LDA predicts that Fe$_{2}$Ni$_{5}$ (110) (space group C2/c) (film 8.0 angstroms in thickness) (remark: doubtful: it includes the strain energy of another functional's geometry) has a surface energy of 3.12 J/m2.

GFN1-xTB (tight binding) gives Ge4Si5C3 (space group P3m1) a density of states within about 0.4 eV of the Fermi level of 0.132 states/eV per atom.

r²SCAN predicts that CuAl$_{5}$ (space group P-6m2) has a lattice constant a of 2.810 Å and a lattice constant c of 13.23 Å.

r2SCAN+rVV10 gives Y2Co2In (space group C2/c) a density of states within about 0.4 eV of the Fermi level of 0.865 states/eV per atom, a spin polarisation near the Fermi level of -30.56 % and a largest spin moment on one atom of 1.232 μB.

r²SCAN predicts that CsZnAs (010) (space group C2/m) (film 10.4 angstroms in thickness) has an electron affinity of 2.12 eV.

HSE06 predicts that substitutional Mo on the Ta site in TaRh (space group P4/nmm) (1/16 substitution) has a density of states within about 0.4 eV of the Fermi level of 0.619 states/eV per atom.

In experiments on ZrO2 (P21/c), the band gap is 5.5 eV. WC gives monoclinic ZrO2 (space group P21/c) a theoretical widest gap near the Fermi level of 3.666 eV and a theoretical gap between filled and empty levels of 3.666 eV.

Experimentally, In2Ge2O7 (C2/m) has a volume of 12.54 Å³/atom (diffraction). TM predicts that cubic In$_{2}$Ge$_{2}$O$_{7}$ has a volume of 10.7 Å³/atom.

r²SCAN predicts that a neutral vacant Te site in Pb$_{3}$Se$_{2}$Te (space group P-3m1) (24-atom host supercell) has a mean outward shift of the defect site's first shell of neighbours of -0.094 Å and a largest shift of a host atom of 0.126 Å.

PET-MAD-S 1.6+D3(BJ) (machine-learned potential) predicts that the (100) surface of Rb3AuI2 (space group I4/mmm) (5.1 Å film) has a surface energy of 0.25 J/m2.

PBEsol predicts that substitutional Ga on the Cu site in delafossite YCuO$_{2}$ (space group R-3m) (1/13 substitution) has a substitution energy of -0.12 eV.

TASK predicts that a sheet of Hf3S2SeTe3 has an ionization energy of 4.94 eV.

PBEsol gives a thin film exposing the (0001) face of Ni$_{2}$Sn$_{3}$ (thickness: approx. 11 Å) a lattice constant a of 6.372 Å, a mean distance to the nearest neighbour of 2.489 Å and a height between the outermost atoms of 10.20 Å.

r²SCAN gives Fe$_{6}$InGe (space group P4/mmm) a net magnetic moment of 1.91 μB/atom.

PBEsol predicts that Mn$_{3}$Ni$_{2}$ (110) (space group P4/mmm) (film 7.8 angstroms in thickness) (remark: doubtful) has a surface energy of 2.23 J/m2.

r²SCAN gives S substituting for O (next to 1 Ga and 2 Ta) in GaTaO4 (space group Cmmm) (1 in 16) a substitution energy of 4.35 eV.

PET-OMat-S (machine-learned potential) gives Rh$_{3}$InGaS$_{2}$ (space group R-3m) a shear modulus (Hill average) of 59.00 GPa, a Young's modulus (Hill average) of 150.3 GPa, an elastic constant C11 of 211.8 GPa, an elastic constant C12 of 64.91 GPa, an elastic constant C13 of 63.25 GPa and an elastic constant C33 of 191.7 GPa.

r2SCAN+rVV10 predicts that TaRhCu$_{3}$Ni (space group R3m) has a volume of 12.3 Å³/atom.

r²SCAN gives a neutral vacant Cu site in CuNi$_{3}$Sn$_{2}$Sb (space group Cm) (35-atom host supercell) a density of states within about 0.4 eV of the Fermi level of 0.453 states/eV per atom.

r2SCAN+SOC gives Ta$_{11}$W (010) (space group Cmmm) (film 6.9 angstroms in thickness) a work function of 4.84 eV.

r²SCAN predicts that Sr$_{4}$NbSb$_{3}$O$_{14}$ (space group Cm) has a volume of 14.0 Å³/atom.

PET-OMat-S (machine-learned potential) gives CoCu$_{2}$Al$_{3}$ (space group P3m1) an elastic constant C44 of 47.95 GPa, a Poisson's ratio (Hill average) of 0.315, a longitudinal speed of sound in a polycrystal of 5.752 km/s, a transverse speed of sound in a polycrystal of 2.991 km/s and an elastic Debye temperature of 420.1 K.

LDA predicts that a neutral vacant Ga site in FeCoGaSi (space group F-43m) (32-atom host supercell) has a density of states within about 0.4 eV of the Fermi level of 0.449 states/eV per atom.

B3LYP predicts that substitutional Fe on the Ga site in ordered In$_{0.75}$Ga$_{0.25}$As$_{0.75}$Sb$_{0.25}$ (space group R3m) (1/4 substitution) (remark: doubtful: the moment doesn't fit the electron count, so bands are partly filled on this k-mesh) has a theoretical gap between filled and empty levels of 0.000 eV, a net spin moment of the cell of 4.75 μB and a largest spin moment on one atom of 3.647 μB.